Computed values

ZrNCl [R-3m] | optB86b-vdW | E_f -2.1 eV/atom
As1 O5 Ta1 [Pnma] | r²SCAN | net spin moment 0.0 μ_B/atom
GeSiSe3 [P21/c] | optB86b-vdW | E_f -0.3 eV/atom
barium metaniobate [C222_1] | HSE06 | average volume per atom 14 Å³/atom [lab value: volume = 13.76 Å³/atom (diffraction)]
Cd4TeSe2S [I-42m], Cl on S's site | a hydrogen-like model (on r²SCAN+rVV10's band mass) (remark: a hydrogen-like estimate) | E_C − E_D (HSE06) 0.02 eV | distance of the deepest charge transition level from the closer band edge, calculated with HSE06 0.02 eV
Fe6Ga2Al [C2/m], (010) surface | RPBE | RPBE-calculated oxygen adsorption energy ΔE_O* -0.029 eV
Ni3 Si4(01-18) slab [R-3m], no spin | r²SCAN | surface energy per unit area 1.6 J m⁻²
Co3 Zr7 [P6_3mc] | BEEF-vdW | E_f -0.2 eV/atom